{"compound": "delta-gallium(II) selenide", "method": "PBE+D3", "calculated bandgap energy [eV]": 0.73, "expt.": "GaSe (P63mc): band gap = 3.5 eV (film, 1 layer, 77 K, scanning tunnelling spectroscopy)"}
{"compound": "YGa4AlN6", "space_group": "Cm", "method": "DFT (r2SCAN)", "remark": "without LO-TO splitting", "maximum zone-center phonon frequency (no LO-TO splitting) [cm⁻¹]": 752}
{"compound": "ordered LiIn0.5Ga0.5O2", "space_group": "P2/m", "method": "DFT-PBE", "calculated lowest direct bandgap [eV]": 2.564}
{"compound": "SbBAs2", "space_group": "P-3m1", "method": "PBE+D2", "remark": "doubtful: it includes the strain energy of another functional's geometry", "formation energy per atom [eV atom⁻¹]": 0.29}
{"compound": "CrMnO4", "space_group": "Cmcm", "method": "PBE+U", "lattice parameter along the a axis [Å]": 5.627, "lattice parameter b [Å]": 8.586, "unit-cell edge length c [Å]": 6.692, "expt.": "a = 5.588, b = 8.457, c = 6.521 Å (298 K, diffraction, on the paper's own axes)"}
{"compound": "YAgGe", "space_group": "P-62m", "system": "-2% uniaxial strain along [11-20]", "method": "DFT-PBEsol", "strain energy E_s [meV/atom]": 3.271, "σ_uniaxial (tensile > 0) [GPa]": -2.664}
{"compound": "Ru2RhNiAl4", "space_group": "R-3m", "system": "-1% uniaxial strain along [0001]", "method": "DFT-PBEsol", "mean density of states in a window of roughly ±0.2 eV centred on E_F [states/eV per atom]": 0.192}
{"compound": "4H-carborundum", "space_group": "P63mc", "system": "+1.6% biaxial strain in the (0001) plane", "method": "rSCAN", "calculated lowest direct bandgap [eV]": 3.767, "expt.": "unstrained SiC (cubic, F-43m): smallest direct gap = 6.0 eV (300 K)"}
{"compound": "ordered GaP0.5As0.5", "space_group": "Pm", "system": "Pm order with 44% unlike pairs", "method": "DFT (LDA)", "formation energy per atom [eV atom⁻¹]": -0.36}
{"compound": "aluminium nitride", "system": "+1% uniaxial strain along [0001]", "method": "DFT (r2SCAN)", "hole conductivity effective mass (directional harmonic mean) [m0]": 0.681}
{"compound": "YScTa2O8", "space_group": "C2", "system": "+6.75% shear strain between [100] and [010]", "method": "MACE-MPA-0 (machine-learned potential)", "strain energy E_s [meV/atom]": 4.779, "σ_shear [GPa]": 1.931}
{"compound": "MgNiO2", "space_group": "R-3m", "method": "DFT-PBEsol", "maximum spin magnetic moment on a single atom [μ_B]": 1.533}